Calculated properties

We ran r²SCAN on As4 Ga4 Te1 Zn1 (space group Imm2) and found that its formation energy is -0.45 eV/atom.
We ran r2SCAN+D4 on Ho3O4Cl (space group C2/m) and found that its formation energy is -3.78 eV/atom.
We ran r²SCAN on F5 Hf1 K1 (space group Cmce) and found that its formation energy is -3.85 eV/atom.
We ran r2SCAN+rVV10 on Cl6 Mn1 Re1 Tl2 (space group I4/m) and found that its formation energy is -0.95 eV/atom.
When B4 Co4 Gd1 (space group P4₂/nmc) is calculated with r²SCAN, the formation energy is -0.40 eV/atom.
When Li1 Zn3 (space group P6₃/mmc) is calculated with r²SCAN, the formation energy is -0.16 eV/atom.
We ran r2SCAN+D4 on O2 Te1 (space group P2₁2₁2₁) and found that its formation energy is -1.10 eV/atom. Experiment gives O2 Te1 (P41212) a formation enthalpy of -322.7 kJ/mol.
We ran HSE06 on Ca3 O1 Si1 (space group P6₃/mmc) and found that its formation energy is -1.45 eV/atom.
When 4H-PbI₂ is calculated with rev-vdW-DF2, the formation energy is -0.63 eV/atom. In experiments on PbI2 (trigonal, P-3m1), the formation enthalpy is -175.5 kJ/mol (298 K).
When Ir2 La1 Sc1 (space group Fm3̄m) is calculated with r²SCAN, the formation energy is -0.67 eV/atom.
We ran r2SCAN+rVV10 on S4 W2 Xe1 (space group P6̄m2) and found that its formation energy is -0.77 eV/atom.
We ran r²SCAN on K1 Os2 Si2 (space group I4/mmm) and found that its formation energy is -0.08 eV/atom.
When ordered VGa₀.₇₅Al₂.₂₅ (space group Pmm2) is calculated with r²SCAN, the formation energy is -0.30 eV/atom.
When F7 Rb1 Sb2 (space group P2₁/m) is calculated with r²SCAN, the formation energy is -2.63 eV/atom.
We ran r2SCAN+rVV10 on As2 Ir2 Sr1 (space group I4/mmm) and found that its formation energy is -0.68 eV/atom.
When Ag3 Li2 Pd1 (space group P3̄m1) is calculated with r²SCAN, the formation energy is -0.18 eV/atom.